{"formula": "Sr2HfZrO6", "sg": "I4/m", "xc": "PBE", "density [g/cm³]": 6.38, "energy above competing phases [meV/atom]": 9, "cohesive energy [eV/atom]": 6.76}
{"formula": "SiO2", "sg": "Ama2", "xc": "r2SCAN0", "calculated band gap [eV]": 8.7, "experiment": "SiO2 (phase not stated): band gap 9.0 eV (300 K)"}
{"formula": "MgS", "sg": "P3m1", "xc": "r2SCAN", "volume [Å³/atom]": 19, "experiment": "MgS (Fm-3m): volume 17.61 Å³/atom (diffraction)"}
{"formula": "Fe2NiIrPt", "sg": "Cm, #8", "xc": "r2SCAN", "formation energy [eV/atom]": -0.1}
{"formula": "BaI8", "sg": "P2/m", "xc": "PBE", "density [g/cm³]": 1.11, "cohesive energy [eV/atom]": 1.95}
{"formula": "half-Heusler LiMgP", "sg": "F-43m, #216", "xc": "DD-RSH-CAM", "calculated band gap [eV]": 2.5, "experiment": "band gap 2.3 eV (cubic MgAgAs type (C1b, half-Heusler), powder, 300 K, UV-Vis diffuse reflectance)"}
{"formula": "YFe3", "sg": "R-3m, #166", "xc": "r2SCAN", "largest atomic moment [μB]": 2.69, "magnetisation [T]": 1.20, "size of the spin polarisation at Fermi level [%]": 47, "lead of parallel spins over the best other order [meV per magnetic atom]": 78, "experiment": "ordered moment 1.77 μB (polycrystal, for Fe, 2 K, mean over Fe sites), saturation moment per atom 1.33 μB (2 K, SQUID magnetometry)"}
{"formula": "tetragonal zirconium trialuminide", "xc": "r2SCAN", "bulk modulus [GPa]": 110}
{"formula": "Tl2PbHfSe4", "sg": "C2/c, #15", "xc": "PBEsol, on the structure from r2SCAN+rVV10", "electronic permittivity in PBEsol": 12.26}
{"formula": "KLi2NbO4", "sg": "Ama2, #40", "xc": "PBEsol, at 300 K with vibrations", "volume at 300 K with vibrations by PBEsol [Å³ per atom]": 14.43}
{"formula": "Bi2HfO2(O2)Se", "sg": "Pc", "xc": "r2SCAN+rVV10", "density [g/cm³]": 8.83, "energy above competing phases [meV/atom]": 565, "cohesive energy [eV/atom]": 4.82, "states at Fermi level [per eV per atom]": 0.07}
{"formula": "YMnPt", "sg": "P4/nmm, #129", "xc": "r2SCAN", "formation energy [eV/atom]": -0.9}
{"formula": "Ba2CrO2(CO3)", "sg": "P-42_1m, #113", "xc": "r2SCAN+U+rVV10", "net magnetic moment [μB/atom]": 0.0}
{"formula": "chalcopyrite zinc silicon arsenide", "sg": "I-42d, #122", "xc": "r2SCAN", "volume [Å³/atom]": 21}
{"formula": "CaZnSbF", "sg": "P4/nmm, #129", "xc": "PBE", "formation energy [eV/atom]": -1.7}
{"formula": "Ca3CoNi8", "sg": "R-3m, #166", "xc": "r2SCAN", "formation energy [eV/atom]": -0.1}
{"formula": "Fe2CrS4", "sg": "Imma, #74", "xc": "r2SCAN", "formation energy [eV/atom]": -0.7}
{"formula": "LuCuS2", "sg": "Pnma, #62", "xc": "HSE06", "calculated band gap [eV]": 2.8}
{"formula": "cadmium diphosphide", "sg": "I4_122, #98", "xc": "r2SCAN+rVV10", "volume [Å³/atom]": 22, "experiment": "CdP2 (Pna21): volume 23.07 Å³/atom (diffraction)"}
{"formula": "RbCoO2", "sg": "P2_12_12_1, #19", "xc": "r2SCAN+U", "net magnetic moment [μB/atom]": 0.0}
{"formula": "BeAl2C2", "sg": "R-3m", "xc": "PBE", "formation energy [eV/atom]": -0.1}
{"formula": "CuNi2Pd3Te4", "sg": "Cm, #8", "case": "without spin polarization", "xc": "r2SCAN", "bulk modulus [GPa]": 95}
{"formula": "ScZr2Br2Cl5", "sg": "C2, #5", "xc": "r2SCAN+rVV10", "calculated band gap [eV]": 0.0}
{"formula": "AgIrF7", "sg": "C2/m, #12", "xc": "r2SCAN", "volume [Å³/atom]": 18, "experiment": "AgIrF7 (Pnma): volume 15.35 Å³/atom (diffraction)"}
{"formula": "potassium nitrite", "sg": "Cm, #8", "xc": "r2SCAN", "formation energy [eV/atom]": -1.0, "experiment": "formation enthalpy -370.2 kJ/mol, or -0.9592 eV/atom (monoclinic, 298 K)"}
{"formula": "CeOs5B3", "sg": "Pm, #6", "xc": "r2SCAN", "volume [Å³/atom]": 13}
{"formula": "cubic Sr2NiIrO6", "xc": "PBE", "volume [Å³/atom]": 12}
{"formula": "Ti3Ru2RhAs3", "sg": "Amm2, #38", "xc": "r2SCAN", "density [g/cm³]": 8.31, "energy above competing phases [meV/atom]": 47, "cohesive energy [eV/atom]": 5.34, "states at Fermi level [per eV per atom]": 0.45}
{"formula": "Er3OsSi2", "sg": "P6_3/mcm, #193", "xc": "r2SCAN", "density [g/cm³]": 9.11, "energy above competing phases [meV/atom]": 220, "states at Fermi level [per eV per atom]": 0.34}
{"formula": "CsLaHf2S6", "sg": "C2/m, #12", "xc": "r2SCAN", "shear modulus [GPa]": 14, "Young's modulus [GPa]": 35}
{"formula": "BaAgBr3", "sg": "Pnma, #62", "xc": "HSEsol", "formation energy [eV/atom]": -1.7}
{"formula": "Na2S", "sg": "Pnma", "xc": "r2SCAN+rVV10", "formation energy [eV/atom]": -1.2, "experiment": "Na2S (Fm-3m): formation enthalpy -89.8 kcal/mol (291 K)"}